First-principles data

tetragonal ZrTiN₂ [P4/mmm]
functional: PET-OMAD-S (machine-learned potential)
atomic volume: 10.7 Å3/atom

ZrNb [P21/m]
functional: PBE
atomic volume: 20.4 Å3/atom

monoclinic SiO₂ [C2/c]
functional: PBE
atomic volume: 15.6 Å3/atom
lab value: SiO2 (P3221): volume = 12.56 Å³/atom (diffraction)

tetragonal Cu₂In₂SnSb [P4̄m2], +1.5% isotropic strain within the (001) plane
functional: PBEsol
atomic volume: 21.7 Å3/atom

trigonal TiReS₃Se [P3m1]
functional: PBE+D3(BJ)
atomic volume: 18.4 Å3/atom

tetragonal LaBiAl₂O₆ [I4̄2m], at 1.5 GPa
functional: PBE
atomic volume: 11.0 Å3/atom

monoclinic Mg₆ZnO₇ [C2/m], +1% isotropic strain within the (100) plane
functional: SevenNet-l3i5 (machine-learned potential)
atomic volume: 9.9 Å3/atom

hexagonal Ti₆AlSiC₄ [P6̄m2]
functional: PBE
atomic volume: 12.4 Å3/atom

PtCu3 [Pm-3m]
functional: MS2
atomic volume: 12.3 Å3/atom

wurtzite InAs, +0.5% isotropic strain within the (112̄0) plane
functional: GFN1-xTB (tight binding)
atomic volume: 28.2 Å3/atom
lab value: unstrained InAs (F-43m): volume = 27.79 Å³/atom (diffraction)

cubic BeAu [Pm3̄m]
functional: PET-OMat-S (machine-learned potential)
atomic volume: 13.0 Å3/atom
lab value: BeAu (P213): volume = 12.71 Å³/atom (diffraction)

tetragonal NaLiGa₂Te₄ [P4̄2c]
functional: PET-MAD-S 1.6 (machine-learned potential)
atomic volume: 31.9 Å3/atom